Calculated properties

Ti₂CH [R3̄m] by PBEsol → density of states within about 0.2 eV of the Fermi level 0.559 states/eV per atom, mean Fermi velocity 3.380 10⁵ m/s
ordered Sn₀.₅Ge₀.₅N [Ima2], -0.5% biaxial strain in the (001) plane by PBE+D3 (remark: doubtful: the differences between the cells may be largely numerical noise or rounding) → mean electron effective mass 0.26 electron masses
SnGe9Si6 [P3m1], +1% uniaxial strain along [0001], other dimensions held by PBE → energy relative to the unstrained cell 0.999 meV/atom, uniaxial stress, positive in tension 1.372 GPa
cubic ReO3 [Pm-3m], +1% biaxial strain in the (110) plane by PW91 (remark: doubtful) → density of states within about 0.2 eV of the Fermi level 0.226 states/eV per atom
Ba₂TiSnO₆ (barium titanium tin oxide) [P4/mmm] by PBE → lattice constant a 4.108 Å, lattice constant c 8.176 Å, density 6.464 g/cm³, mean distance to the nearest neighbour 2.186 Å
SrFeNO₂ [P4/mmm], -1% biaxial strain in the (001) plane by SevenNet-0 (machine-learned potential) → energy relative to the unstrained cell 1.457 meV/atom, mean in-plane stress, positive in tension -1.987 GPa
InN (indium nitride) by PBEsol → volume 15.5 Å³ per atom [expt.: volume 15.39 Å³/atom (diffraction)]
Sr₄RhTaO₈ (strontium rhodium tantalum oxide) [C2/m], +6.75% shear strain between [100] and [010] by PBEsol → mean distance to the nearest neighbour 2.112 Å, shortest distance from Ta to its first shell of neighbours 1.939 Å, longest distance from Ta to its first shell of neighbours 1.993 Å
intermetallic Ti₃Ni₃Al₂ [Pm], +1% biaxial strain in the (001) plane by MEAM (force field) → energy relative to the unstrained cell 1.953 meV/atom, mean in-plane stress, positive in tension 2.248 GPa
ordered W₀.₅Mo₀.₅Se₂ [P6̄m2], -1.5% uniaxial strain along [0001] by PBE+D3(BJ) → lowest optical phonon at the zone centre (negative if imaginary) 31.56 cm⁻¹
Ti3ReS7Te [P3m1] by rVV10 → net magnetic moment 0.02 μB per atom
ordered In₀.₅Ga₀.₂₅Al₀.₂₅As [Cm] by SevenNet-0 (machine-learned potential) → volume 26.7 Å³ per atom